First-principles data

PBE predicts that Zn2As2O7 [C2/m] (+2% uniaxial strain along [010], other dimensions held) has a hole mass (harmonic mean over directions) of 1.737 m_e, an energy relative to the unstrained cell of 2.099 meV/atom and a uniaxial stress, positive in tension of 3.064 GPa.
PBE predicts that Fe4Co3Pt [P4/mmm] (+2% biaxial strain in the (100) plane, other dimensions held) has a mean distance to the nearest neighbour of 2.502 Å, a shortest distance from Pt to its first shell of neighbours of 2.633 Å and a longest distance from Pt to its first shell of neighbours of 2.968 Å.
WC gives Sr2HfZrO6 [Fm-3m] a mean electron effective mass of 0.47 electron masses.
MACE-MPA-0 (machine-learned potential) predicts that LaFe3Si2 [P6/mmm] (-1.2% biaxial strain in the (0001) plane) has a volume of 14.8 Å³ per atom.
PBEsol predicts that Co5Cu [P-6m2] has a density of states within about 0.2 eV of the Fermi level of 0.874 states/eV per atom, a spin polarisation near the Fermi level of -61.45 % and a largest spin moment on one atom of 1.656 μB.
mBJ gives Cd4SeTe3 [Cm] (-1.2% biaxial strain in the (100) plane) a mean electron effective mass of 0.16 electron masses.
PBE+D3(BJ) predicts that aluminum trichloride [C2/m] (at 4 GPa) has a volume of 19.6 Å³ per atom. As measured, AlCl3 (C2/m) at ambient pressure has a volume of 22.09 Å³/atom (diffraction).
PBE predicts that BCT-zinc monoxide (+2% uniaxial strain along [001]) has a mean transverse strain of -0.896 %.